According to GGA-PBE, TaNbN2 [P-6m2] (+2% uniaxial strain along [0001]) has a mean transverse strain ε_trans of -0.326 %.

At the GGA-PBEsol level, FeNi₇ [Cmmm, No. 65] (uniaxial strain ∥ [001]: +2.4%) shows a unit-cell parameter a of 4.919 angstrom, a b-axis length of 6.834 angstrom, a c of 5.033 angstrom, a density of 9.161 g cm⁻³, a mean nearest-neighbor separation of 2.452 angstrom and a smallest first-neighbour distance of iron of 2.454 angstrom.

At the GGA-PBE level, TaNbP2 [Imm2] (+1% uniaxial strain along [100], other dimensions held) (remark: doubtful: the k-mesh, or the interpolation on it, may be too coarse; without LO-TO splitting) shows a maximum zone-center phonon frequency (no LO-TO splitting) of 389 cm-1.

According to PET-OMat-S (machine-learned potential), ordered Ga₀.₅Al₀.₅Sb₀.₇₅As₀.₂₅ [Amm2, No. 38] has a Voigt–Reuss–Hill shear modulus of 30.70 GPa, a VRH Young's modulus of 76.34 GPa, a highest phonon frequency at q = 0 for the cell used in the calculation of 326.5 cm-1 and a ΔE vs. Fmm2 order of -0.582 meV atom⁻¹.

According to MACE-MPA-0 (machine-learned potential), ordered Ta₀.₁₂₅Nb₀.₈₇₅C [P2/m, No. 10] has a Voigt–Reuss–Hill shear modulus of 181.9 GPa and a VRH Young's modulus of 463.3 GPa.

At the GGA-PBE level, Ag3Br2I [I4/mmm] shows a calculated E_g of 0.56 eV.

At the GGA-PBEsol level, KRuO4 [I41/a] (+4.5% biaxial strain in the (110) plane) shows a net spin moment of 0.17 μB per atom.

According to rVV10, ScBN₂ [C2/m, No. 12] (fixed AlBN₂ cell) has a calculated smallest valence-to-conduction band gap at the same k-point of 1.681 eV.

According to r²SCAN, TeSe₅ [C2, No. 5] has a calculated E_g of 0.49 eV.

At the DFT-LDA level, TiOCl [Pmmn, No. 59] (biaxially strained by +3% in the (001) plane) (remark: doubtful) shows an energy relative to the unstrained structure of 17.03 meV atom⁻¹.

At the HSE06@PBE level, ordered CdS₀.₅Se₀.₅ [P4̄m2, No. 115] (ε_biax = +3% in the (110) plane, all other strains zero) shows a calculated E_g of 1.30 eV.

At the SevenNet-0 (machine-learned potential) level, MgSiN₂ [R3m, No. 160] (ε_biax = +3% in the (0001) plane, all other strains zero) shows a wavenumber of the lowest-lying optical phonon at the Brillouin zone centre (negative if imaginary) of 213.3 cm-1.

According to GGA-PBEsol, Sr2TaSnO6 [P4/mmm] has a calculated E_g of 0.00 eV.

According to MACE-MPA-0 (machine-learned potential), VTiSi₂ [Cmmm, No. 65] (uniaxial strain ∥ [001]: +3%) has a cell volume per atom of 13.6 Å3/atom.

According to PBE+D3(BJ), ordered Mo₀.₅W₀.₅SSe [P6̄m2, No. 187] has an electron effective mass of 0.50 mₑ.

According to PET-MAD-S 1.6 (machine-learned potential), ordered Mg₀.₂Zn₀.₈S [I4̄m2, No. 119] has an elastic stiffness constant C44 of 41.98 GPa, a polycrystalline Poisson's ratio ν (Hill average) of 0.313, an isotropic aggregate V_P of 5.546 km/s, a transverse sound velocity v_t of the polycrystalline aggregate of 2.893 km/s and an elastic-constant Debye temperature T_D of 354.1 K.

At the GGA-PBEsol level, YCr₆Ge₆ [P6/mmm, No. 191] shows a unit-cell parameter a of 5.039 angstrom, a c of 8.223 angstrom, a density of 7.684 g cm⁻³, a mean nearest-neighbor separation of 2.545 angstrom, a smallest first-neighbour distance of germanium of 2.516 angstrom and a longest Ge bond length in the first coordination shell of 3.173 angstrom. Experimentally, it has a = 5.169, c = 8.279 Å (HfFe6Ge6-type, powder X-ray diffraction).

According to GGA-PBE, TaCu [R-3m] (+2.25% biaxial strain in the (0001) plane) has a D(E) averaged from about 0.2 eV below to about 0.2 eV above E_F of 0.762 states/eV per atom and a mean Fermi speed of 5.034 10⁵ m/s.

According to r2SCAN+D3(BJ), BeBrCl [Ima2, No. 46] (uniaxial strain ∥ [001]: +2%) has a unit-cell parameter a of 5.352 angstrom, a b-axis length of 5.356 angstrom, a c of 10.23 angstrom, a density of 2.816 g cm⁻³, a mean nearest-neighbor separation of 2.080 angstrom and a smallest first-neighbour distance of chlorine of 2.025 angstrom.

At the GGA-PBE level, CoGa2 [P4/mmm] (on the lattice of AgGa2) shows a net spin moment of 0.15 μB per atom.

At the GGA-PBE level, a two-dimensional structure of Bi₂Te₂Se (+2% equibiaxial in-plane strain) shows a hole effective mass (harmonic mean over directions) of 0.567 mₑ, an energy relative to the unstrained structure of 5.444 meV atom⁻¹ and a mean in-plane 2D stress (positive = tensile) of 1.299 N/m.

According to PET-OMat-S (machine-learned potential), Ag₅PdSn₂ [Pmm2, No. 25] has a cell volume per atom of 18.9 Å3/atom.

At the PBE+D3(BJ) level, P [Cmce, No. 64] shows a D(E) averaged from about 0.4 eV below to about 0.4 eV above E_F of 0.082 states/eV per atom.

At the PET-OMAD-S (machine-learned potential) level, ordered Cd₀.₅Hg₀.₅S [R3m, No. 160] (biaxially strained by -1.2% in the (0001) plane) shows a cell volume per atom of 24.7 Å3/atom.